Computed values

We ran HSE on RbGe$_2$F$_5$ [Ima2] and found that its calculated least direct gap is 5.02 eV. We ran r²SCAN on Si4O7Br2 [C2] and found that its net moment is 0.0 μB per atom. We ran r2SCAN+rVV10 on B2 RhZr and found that its energy of formation is -0.8 eV per atom. When ScKTe$_2$ [R-3m] is calculated with the study of doping limits (r2SCAN+rVV10, against HSE06's band edges), the p-type doping limit above the valence-band top is -0.86 eV and the n-type doping limit below the conduction-band bottom is -0.73 eV. We ran r²SCAN on KVO$_5$Te [Pna2$_1$] and found that its net moment is 0.0 μB per atom. When C15 Ir$_2$Gd is calculated with r²SCAN, the volume is 18 Å³ per atom. When Ir2Gd (Fd-3m) is measured, the volume is 17.93 Å³/atom (diffraction). We ran r²SCAN on BaPd [Pm-3m] and found that its net moment is 0.0 μB per atom. We ran GGA-PBE on the (0001) surface of ThAg2 [P6/mmm] and found that its surface energy is 1.1 J/m². We ran GGA-PBEsol on ZrAg$_2$Cl$_6$ [P-31m] and found that its energy of formation is -1.2 eV per atom. When GaCo$_2$Ge$_2$ [P-3m1] is calculated with GGA-PBE, the density is 7.91 g/cm³, the energy above competing phases is 14 meV/atom, the cohesive energy is 4.22 eV/atom and the states at Fermi level is 0.32 per eV per atom. When SrSn3S4 [R3] is calculated with r²SCAN, the volume is 27 Å³ per atom. We ran r2SCAN+rVV10 on TlPb2Se6 [I4/mcm] and found that its density is 7.35 g/cm³, its energy above competing phases is 32 meV/atom, its cohesive energy is 3.10 eV/atom and its states at Fermi level is 0.52 per eV per atom. When scandium monosulfide [P6$_3$/mmc] is calculated with r²SCAN, the energy of formation is -2.1 eV per atom. In the lab, ScS (Fm-3m) shows a formation enthalpy of -413 kJ/mol (powder, 298 K, mass-loss Knudsen effusion). We ran HSE06 with charged-cell correction on 4H-SiC with aluminum doping of 10^20.2 cm⁻³ for a growth temperature of 1900 °C and an anion share of 0.8 and found that its acceptor level is 0.213 eV. We ran r²SCAN on the (100) surface of CuPt2S4 [Fd-3m] and found that its surface energy is 0.6 J/m². When tantalum disilicide [Cmcm] is calculated with r²SCAN, the energy of formation is -0.3 eV per atom. Experimentally, TaSi2 (P6222) has a formation enthalpy of -119.3 kJ/mol (298 K). We ran HSE on rock-salt lutetium mononitride and found that its calculated band gap is 0.8 eV. Experiment gives LuN (Fm-3m) a band gap of 1.6 eV (rock-salt). When the (001) surface of Ac2SbTe [I41/amd] is calculated with RPBE, the adsorption energy of H by RPBE is 0.26 eV, the adsorption energy of CO by RPBE is -0.41 eV and the adsorption energy of H less that of CO by RPBE is 0.67 eV. We ran r2SCAN on WS2 with 25% WSe2, doped with 10^20.5 cm⁻³ Ta, grown at 850 °C with anion share 0.6 and 10^−3 bar of hydrogen, annealed at 775 °C (remark: hydrogen from H2 or its compound with the anion, whichever gives it the lower chemical potential) and found that its log10 of the holes per cm³ is 20.50 and its supersaturation is -0.130 eV. We ran r²SCAN on ReCo3Si4 [R3] and found that its calculated band gap is 0.0 eV. We ran HSE on InCaI$_3$ [Cmcm] and found that its net moment is 0.0 μB per atom. When the (101) surface of tetragonal Mo5Si3 [I4/mcm] is calculated with GGA-PBE, the work function is 4.4 eV. When the NbC/AlN/GaN heterostructure under −2.4% strain with an 11-monolayer barrier and In in channel monolayer 3 is calculated with PBE (remark: planes in order from the GaN), the sheet density is 20.0 10¹²/cm², the mean barrier height is 2.13 eV, the least buckling of a nitride plane is 0.61 Å, the depth of the electron gas is 5.98 Å and the subband splitting is 1.16 eV. We ran r²SCAN on Er$_8$Li$_2$H$_8$S$_9$ [R-3m] (remark: 4f levels left out) and found that its calculated band gap is 2.2 eV. We ran r²SCAN on CaLuPt2 [Pm-3m] and found that its energy of formation is -1.2 eV per atom. We ran r²SCAN on TiNiCu [I4mm] and found that its energy of formation is -0.3 eV per atom. When Al$_2$CdTe$_4$ [I-42m] is calculated with r²SCAN, the electronic permittivity by r2SCAN is 7.46. We ran r²SCAN on Zr2Sn [I4/mmm] and found that its energy of formation is -0.5 eV per atom. We ran r²SCAN on MgIBr [P-3m1] and found that its energy of formation is -1.4 eV per atom. When Hf$_2$MgLiSi$_2$(111) [P-4m2] is calculated with GGA-PBE, the work function is 4.2 eV. We ran r²SCAN on the (112) surface of PdPt4SnP [P4/mmm] and found that its work function is 5.0 eV. We ran BEEF-vdW on Ga$_{22}$Pt$_4$Ir$_7$Li$_{11}$ [C2/m] and found that its volume is 15 Å³ per atom.